Computed values

r2SCAN+rVV10 run on HfSSe (P21/m), +0.8% uniaxial strain along [001] (remark: without LO-TO splitting) finished: maximum zone-center phonon frequency (no LO-TO splitting) = 312 cm-1
PET-OMAD-S (machine-learned potential) run on Na4Rh2HgSi (R3m) (remark: without LO-TO splitting) finished: maximum zone-center phonon frequency (no LO-TO splitting) = 295 cm-1
PET-OMAD-S (machine-learned potential) run on In2AlN3 (P-3m1) (remark: without LO-TO splitting) finished: maximum zone-center phonon frequency (no LO-TO splitting) = 591 cm-1
SevenNet-0 (machine-learned potential) run on hafnium silicon telluride, 2D form, in-plane ε_xx = ε_yy = +1% (remark: without LO-TO splitting) finished: maximum zone-center phonon frequency (no LO-TO splitting) = 278 cm-1
PBE run on fcc nickel hydride (remark: without LO-TO splitting) finished: maximum zone-center phonon frequency (no LO-TO splitting) = 525 cm-1
PET-OMat-S (machine-learned potential) run on B2 ZnAu, at 12 GPa (remark: without LO-TO splitting) finished: maximum zone-center phonon frequency (no LO-TO splitting) = 168 cm-1
r2SCAN+D3(BJ)-ATM run on InAl2P2Sb (P3m1), on the lattice of InAl2P2As (remark: without LO-TO splitting) finished: maximum zone-center phonon frequency (no LO-TO splitting) = 478 cm-1
PBE+D3(BJ) run on portlandite (CaH2O2) (remark: without LO-TO splitting) finished: maximum zone-center phonon frequency (no LO-TO splitting) = 3720 cm-1 [expt.: highest zone-centre phonon 3640 cm⁻¹ (portlandite, powder, FTIR transmittance in KBr pellet)]
LDA+U run on CdI2-type manganese(II) iodide, at 8 GPa (remark: not the ground state; without LO-TO splitting) finished: maximum zone-center phonon frequency (no LO-TO splitting) = 224 cm-1
PBEsol run on t-hafnium oxide, at 20 GPa (remark: without LO-TO splitting) finished: maximum zone-center phonon frequency (no LO-TO splitting) = 740 cm-1 [expt.: HfO2 (monoclinic, P21/c) at ambient pressure: highest zone-centre phonon 774 cm⁻¹ (highest Raman-active mode, Raman spectroscopy)]
PET-OMat-S+D3(BJ) (machine-learned potential) run on MgZn3O4 (I-42m), +3% biaxial strain in the (100) plane (remark: without LO-TO splitting) finished: maximum zone-center phonon frequency (no LO-TO splitting) = 530 cm-1
PBE+D3(BJ) run on MoSSe (No. 187) (remark: without LO-TO splitting) finished: maximum zone-center phonon frequency (no LO-TO splitting) = 455 cm-1 [expt.: MoSSe (Janus 2H-type monolayer, P3m1): highest zone-centre phonon 441 cm⁻¹ (monolayer, 298 K, Raman)]
PET-OMAD-S (machine-learned potential) run on AlTa2Ge (No. 71) (remark: without LO-TO splitting) finished: maximum zone-center phonon frequency (no LO-TO splitting) = 337 cm-1
SevenNet-0 (machine-learned potential) run on Rb2MoPAs (Immm) (remark: without LO-TO splitting) finished: maximum zone-center phonon frequency (no LO-TO splitting) = 207 cm-1
PBE run on ordered CdS0.5Se0.5 (No. 31) (remark: without LO-TO splitting) finished: maximum zone-center phonon frequency (no LO-TO splitting) = 262 cm-1
PBE+D3(BJ) run on SbScSe2Te (No. 160) (remark: without LO-TO splitting) finished: maximum zone-center phonon frequency (no LO-TO splitting) = 255 cm-1
MACE-MPA-0 (machine-learned potential) run on Ga2In3Sb4As (No. 160) (remark: without LO-TO splitting) finished: maximum zone-center phonon frequency (no LO-TO splitting) = 223 cm-1
AM05 run on BiLi2Cl5 (No. 87) (remark: without LO-TO splitting) finished: maximum zone-center phonon frequency (no LO-TO splitting) = 500 cm-1
PET-MAD-S 1.6+D3(BJ) (machine-learned potential) run on TiZrHf2O8 (No. 21) (remark: without LO-TO splitting) finished: maximum zone-center phonon frequency (no LO-TO splitting) = 823 cm-1
PET-OMAD-S+D3(BJ) (machine-learned potential) run on BiPS4 (I-4), on the lattice of InPS4 (remark: without LO-TO splitting) finished: maximum zone-center phonon frequency (no LO-TO splitting) = 541 cm-1
PBEsol run on wurtzite gallium nitride (No. 186) (remark: without LO-TO splitting) finished: maximum zone-center phonon frequency (no LO-TO splitting) = 681 cm-1 [expt.: highest zone-centre phonon 692 cm⁻¹ (300 K, inelastic x-ray scattering)]
PBE run on MoTaSe4, 2D form, uniaxially strained in-plane by +1.5%, normal to a shortest lattice vector (remark: without LO-TO splitting) finished: maximum zone-center phonon frequency (no LO-TO splitting) = 298 cm-1
PBEsol run on PZT 50/50 (No. 25) (remark: without LO-TO splitting) finished: maximum zone-center phonon frequency (no LO-TO splitting) = 714 cm-1
MACE-MPA-0 (machine-learned potential) run on spinel cadmium aluminate (No. 227) (remark: without LO-TO splitting) finished: maximum zone-center phonon frequency (no LO-TO splitting) = 744 cm-1
CHGNet 0.3.0 (machine-learned potential) run on PtCoK2F6 (No. 123) (remark: without LO-TO splitting) finished: maximum zone-center phonon frequency (no LO-TO splitting) = 363 cm-1
PBEsol run on AlGaO3 (No. 155) (remark: without LO-TO splitting) finished: maximum zone-center phonon frequency (no LO-TO splitting) = 700 cm-1
PET-OMat-S (machine-learned potential) run on Cd2Tl2Cl3I3 (No. 115) (remark: without LO-TO splitting) finished: maximum zone-center phonon frequency (no LO-TO splitting) = 253 cm-1
LDA run on SnTiS4 (No. 82), uniaxial [001] strain of +1.5% (remark: without LO-TO splitting) finished: maximum zone-center phonon frequency (no LO-TO splitting) = 429 cm-1
PET-OMat-S (machine-learned potential) run on Ag2FeO2 (R-3m) (remark: doubtful: it relaxed to a cell whose proportions differ from the given one's by over 8%; without LO-TO splitting) finished: maximum zone-center phonon frequency (no LO-TO splitting) = 568 cm-1
PBE run on PbSn2Si (No. 156) (remark: without LO-TO splitting) finished: maximum zone-center phonon frequency (no LO-TO splitting) = 291 cm-1
PBE+D3(BJ) run on MoSTe (No. 160) (remark: without LO-TO splitting) finished: maximum zone-center phonon frequency (no LO-TO splitting) = 410 cm-1
r²SCAN run on Mg7Li (No. 187) (remark: without LO-TO splitting) finished: maximum zone-center phonon frequency (no LO-TO splitting) = 301 cm-1